DFT results

RePO4F [P-1] | r2SCAN+rVV10 | mass density: 5.72 g/cm³ | decomposition energy (negative if stable): 64 meV atom⁻¹ | atomization energy per atom: 5.46 eV atom⁻¹
Nb9Se [Cmcm] | DFT-r2SCAN | cell volume per atom: 17.9 Å^3/atom
AlGaTh [P-6m2] | DFT-r2SCAN | cell volume per atom: 22.7 Å^3/atom
NbBr5 [C2/m] | r2SCAN+D4 | cell volume per atom: 31.8 Å^3/atom [experimental value: NbBr5 (P-1): volume = 30.28 Å³/atom (215 K, diffraction)]
InIr2Y2 [Cmmm] | DFT-r2SCAN | calculated Eg: 0.00 eV
BeIr2Si [P4/mmm] | DFT-r2SCAN | E_form: -0.65 eV atom⁻¹
ScOs2O6 [C2/m] | DFT-r2SCAN | mass density: 8.57 g/cm³ | decomposition energy (negative if stable): 36 meV atom⁻¹ | atomization energy per atom: 5.97 eV atom⁻¹
EuPF7 [R3] | r2SCAN+rVV10 | E_form: -3.24 eV atom⁻¹
ilmenite-type ZnSiO3 | DFT-r2SCAN | cell volume per atom: 9.0 Å^3/atom [experimental value: ZnSiO3 (C2/c): volume = 11.05 Å³/atom (diffraction)]
WNa4O5 [C2/m] | DFT-PBE | cell volume per atom: 12.4 Å^3/atom
Fe3MnTa4 [P4/mmm] | DFT-r2SCAN | μ0H_a (r2SCAN, self-consistent): 5.4 T | self-consistent r2SCAN magnetic hardness parameter: 2.95 | upper bound on the magnetic energy product calculated self-consistently with r²SCAN: 19 kJ/m³ | magnetisation μ_0M computed with the r²SCAN functional: 0.31 T
La2BaS4 [I-42d] | DFT-HSE06 | calculated min. direct gap: 3.05 eV
LiNiO2 [Imma] | DFT-r2SCAN | E_form: -1.54 eV atom⁻¹ [experimental value: LiNiO2 (R-3m): formation enthalpy = -593.2 kJ/mol (powder, 298 K, high-temperature oxide melt drop solution calorimetry)]
Be2SrN2 [P4/mbm] | DFT-HSE06 | calculated Eg: 1.92 eV
CdI2-type MgCl2 | DD-RSH-CAM | calculated Eg^dir − Eg (DD-RSH-CAM): 0.00 eV
ordered Cs0.5Rb0.5I [R-3m] | DFT-r2SCAN | cell volume per atom: 54.7 Å^3/atom
Mn2F5 [C2/m] | PBE+U | total magnetic moment per atom: 0.00 μ_B/atom
MoV2 [Fmmm] | the RPA on formation and cohesion (on PBE's orbitals) | E_coh (RPA): 5.58 eV atom⁻¹ | RPA-calculated E_form: -0.04 eV atom⁻¹
YSbF8 [C2/c] | DFT-PBE | E_form: -2.96 eV atom⁻¹
Ni3Hf2Si4 [Cmce] | DFT-r2SCAN | mass density: 8.98 g/cm³ | decomposition energy (negative if stable): -7 meV atom⁻¹ | atomization energy per atom: 5.80 eV atom⁻¹ | density of states at the Fermi level: 0.333 per eV per atom
Cr2KF5 [P4/mmm] | r2SCAN+U+rVV10 | total magnetic moment per atom: 0.00 μ_B/atom
MnFeO4H2 [Cc] | r2SCAN+U | mass density: 4.36 g/cm³
Sn2Bi2TeCl5 [R-3m] | r2SCAN+rVV10 | E_form: -0.88 eV atom⁻¹
β-LaHO | DFT-PBE | mass density: 5.79 g/cm³ | decomposition energy (negative if stable): 12 meV atom⁻¹ | atomization energy per atom: 5.40 eV atom⁻¹